WC predicts that antiperovskite Y3AlC has a calculated band gap of 0.00 eV.
r²SCAN gives Ba2HfPtO6 in No. 225 (remark: without LO-TO splitting) a highest zone-center phonon frequency of 797 cm⁻¹.
r²SCAN predicts that TiRh2 in No. 194 has a density of states within about 0.2 eV of the Fermi level of 0.559 states/eV per atom, a Drude plasma energy (mean over directions) of 4.029 eV, a Drude plasma energy (in the basal plane) of 3.300 eV, a Drude plasma energy (along c) of 5.189 eV, a resistivity times mean free path, ρλ (mean over directions) of 13.55 10⁻¹⁶ Ω m² and a resistivity times mean free path, ρλ (in the basal plane) of 21.60 10⁻¹⁶ Ω m².
MS0 gives BiSb3S4Te2 in Cm a calculated smallest direct gap of 0.703 eV.
HSE gives ruthenium monosilicide (RuSi) in No. 62 a calculated band gap of 0.00 eV. Measurements on RuSi (P213) find a band gap of 0.26 eV (electrical transport).
r²SCAN gives Be2SSe in No. 122 (at 15 gigapascals) a change in volume of -12.43 %.
r²SCAN predicts that YCr2Ga2C in No. 123 (remark: without LO-TO splitting) has a highest zone-center phonon frequency of 600 cm⁻¹.
r²SCAN predicts that CdZnO2 in P-4m2 (on the lattice of MgZnO2) has a calculated smallest direct gap of 0.425 eV.
GGA-PBEsol predicts that Mn2PtSn in No. 216 (remark: not the ground state) has a formation energy of -0.01 eV per atom.
optB88-vdW predicts that LaCuAlGa2 in No. 42 (remark: doubtful: it includes the strain energy of another functional's geometry) has an energy of mixing from LaCuGa3 and LaCuAl3 in the I4mm structure of 22.19 meV/atom.
LDA gives ZrTiCo2Cu2In2 in P-4m2 a density of states within about 0.2 eV of the Fermi level of 0.899 states/eV per atom.
r²SCAN predicts that NaIn2GaI4 in No. 10 (+0.75% axial strain in the [001] direction) has an energy relative to the unstrained cell of 0.094 meV/atom and a uniaxial stress, positive in tension of 0.105 GPa.
HSE gives TlNaCu2Se2 in No. 164 a calculated smallest direct gap of 1.174 eV.
PET-OMAD-S (machine-learned potential) predicts that Tl2PBi in No. 122 has a formation energy of 0.25 eV per atom.
PBEsol on HSE06 bands+SOC gives magnesium indium selenide (MgIn2Se4) in No. 121 an electron mobility at 300 K (mean over directions) of 418.1 cm²/(V s), an electron mobility at 300 K (in the basal plane) of 424.5 cm²/(V s), an electron mobility at 300 K (along c) of 405.2 cm²/(V s), a hole mobility at 300 K (mean over directions) of 38.56 cm²/(V s), a hole mobility at 300 K (in the basal plane) of 43.19 cm²/(V s) and a hole mobility at 300 K (along c) of 29.31 cm²/(V s).
GGA-PBEsol gives Y4Hf3ZrPb4 in C2/m a formation energy of -0.39 eV per atom.